| Compound | Symmetry | Case | Functional | Remark | Result | observed |
|---|---|---|---|---|---|---|
| LuCuAs2 | P4/nmm | - | HSE06 | - | density of states within about 0.4 eV of the Fermi energy 0.156 states/eV per atom | - |
| Au2PdSn | No. 119 | Ag_{Pd}, 1 out of 8 | vdW-DF2 | doubtful | density of states within about 0.4 eV of the Fermi energy 0.432 states/eV per atom | - |
| Ni3Ge | Pmmn | (100) surface, 8.1 Å film | r²SCAN | - | average distance from each atom to its closest neighbor 2.429 Å; slab thickness between the outermost nuclei 6.234 Å; shortest nearest-neighbor distance 2.409 Å | - |
| ScZr5Ru4 | P4/mmm | Ta substituting for Zr (site 3 of 3), 1 in 20 | r²SCAN | - | a 3.261 Å; c-axis length 17.30 Å; mean dopant–neighbour distance over the 8 closest atoms 2.772 Å; relative change in mean atomic volume -0.518 % | - |
| Mn2Rh3Si | No. 65 | (010) surface, 6.3 Å thick film | GGA-PBEsol | - | specific surface energy 1.97 J m-2 | - |
| Nb3Se2 | No. 139 | - | r²SCAN+D3(BJ) | - | a 3.392 Å; c-axis length 16.68 Å; volumetric mass density 7.556 g/cc; average distance from each atom to its closest neighbor 2.698 Å; Se–neighbour distance averaged over the 5 closest atoms 2.698 Å | - |
| yttrium orthoaluminate perovskite | - | Pb_{Al}, 1 out of 8 | WC | - | total magnetic moment per cell 1 μB; largest on-site spin moment 0.158 μB | - |
| W2Mo2Ru10AgIr | No. 44 | - | r²SCAN | - | Ir–neighbour distance averaged over the 12 closest atoms 2.707 Å | - |
| Ba4AgAuO6 | No. 63 | - | HSE06 | - | calculated width of the largest electronic gap close to EF 3.066 eV; calculated energy separation between the highest filled and lowest empty states 3.066 eV | - |
| Mg3AuZn2 | No. 123 | Al_{Zn}, 1 out of 8 | GGA-PBEsol | - | density of states within about 0.4 eV of the Fermi energy 0.297 states/eV per atom | - |
| YZnAl | No. 189 | - | MACE-MPA-0 (machine-learned potential) | - | C44 59.26 GPa; highest Γ-point phonon frequency of the simulation cell 239.5 1/cm; Poisson's ratio (Voigt–Reuss–Hill average) 0.254; polycrystalline longitudinal sound velocity 5.116 km/s; polycrystalline shear wave velocity 2.937 km/s; θD from elastic constants 355.5 K | - |
| CsNiC2N2Cl | No. 139 | neutral V_{Cs}, 28-atom host supercell | TM | - | total magnetic moment per cell 3 μB; largest on-site spin moment 1.475 μB | - |
| HfGeSi2O8 | No. 71 | neutral V_{Si}, 48-atom host supercell | HSE06 | - | calculated width of the largest electronic gap close to EF 2.639 eV; calculated energy separation between the highest filled and lowest empty states 0.195 eV; largest on-site spin moment 0.682 μB | - |
| alpha-cristobalite SiO2 | P41212 | (001) surface, 12.3 Å film | SCAN | - | valence band maximum below the vacuum level 8.36 eV | SiO2 (amorphous): ionisation energy 9.4 eV |
| GaAlAsSb | No. 25 | (100) surface, 14.6 Å thick film | r²SCAN | - | calculated lowest direct band-gap energy E_dir 0.899 eV | - |
| AgCu2TiS4 | No. 121 | P_{S}, 1 out of 16 | r²SCAN-L | doubtful: it includes the strain energy of another functional's geometry | ΔE_sub 1.50 eV | - |
| Cu6NbO8 | No. 225 | neutral V_{O}, 30-atom host supercell | GGA-PBEsol | - | density of states within about 0.4 eV of the Fermi energy 0.421 states/eV per atom | - |
| RuAgF6 | P-31c | - | PBEsol+DMFT | - | max. long-lived d moment (PM state) 2.706 μB; maximum equal-time d-shell moment 2.904 μB | - |
| Na5NpO6 | C2/m | neutral Na vacancy (site 2 of 3), 36-atom cell | GGA-PBEsol | - | total magnetic moment per cell 0.984 μB; largest on-site spin moment 0.080 μB | - |
| iron(III) vanadate (FeVO4) | No. 74 | - | LDA | - | largest on-site spin moment 3.168 μB | FeVO4 (P-1): ordered moment 4.51 μB (for Fe, the largest of three sites, along the ellipse's major axis, at 2 K, by neutron diffraction) |
| Fe2Pd5 | No. 15 | (001) surface, 7.0 Å thick film | HSE06 | doubtful: the result may have an error that comes from the set-up or the analysis | largest on-site spin moment 3.764 μB | - |
| LaNiSb | No. 194 | (11-20) surface, 6.5 Å thick film | r²SCAN | - | valence band maximum below the vacuum level 3.64 eV | - |
| MgRhCoSi | No. 216 | (110) surface, 4.1 Å thick film | LDA | - | work function 4.38 eV | - |
| RaCoO6At | No. 149 | - | GGA-PBEsol | - | hole conductivity effective mass (directional harmonic mean) 2.913 m₀; shear modulus (VRH average) 38.05 GPa; Young's modulus (Voigt–Reuss–Hill average) 100.5 GPa; C11 177.7 GPa; C12 87.02 GPa | - |